Calculated properties

1. TiPdSi2 (Pmc21), (010) surface plane, 9.5 Å thick film: GGA-PBE DOS within ~0.2 eV of EF 0.553 states/eV per atom
2. TiSiC2 (P63mc), (10-10) surface plane, 5.5 Å thick film: PET-OMat-S (machine-learned potential) E_surf 1.53 J m-2
3. ordered W0.5Mo0.5Se2 (Pmmn), sheet, 1-layer: PBE+D3(BJ) energy of cleavage 0.57 J m-2
4. FeCo (Cmmm), (010) surface, 12.1 Å film: GGA-PBE total magnetic moment per atom 2.22 μB/atom
5. Rh2CdSn (Fm-3m), (110) surface plane, 9.0 Å thick film: GGA-PBE (remark: doubtful) DOS within ~0.2 eV of EF 0.474 states/eV per atom
6. ordered Sc0.6Al0.4N (I4/mmm), (110) surface plane, 8.7 Å thick film: GGA-PBEsol avg. NN distance rNN 2.068 Å, separation of the film's two opposite outermost atomic planes 6.574 Å, shortest nearest-neighbor distance 1.981 Å
7. barium zirconate (BaZrO3) (I4/mcm), substitutional N impurity at the O site (N_O) (6-fold site), 8.33% N substitution: GGA-PBEsol calculated largest energy gap near the Fermi level 2.272 eV, calculated E_gap (HOMO-LUMO) 0.000 eV [experiment: undoped BaZrO3 (Pm-3m): band gap 4.93 eV (powder, diffuse reflectance)]
8. δ-WN (P-6m2), (11-20) surface, 5.7 Å film: r²SCAN DOS within ~0.2 eV of EF 0.237 states/eV per atom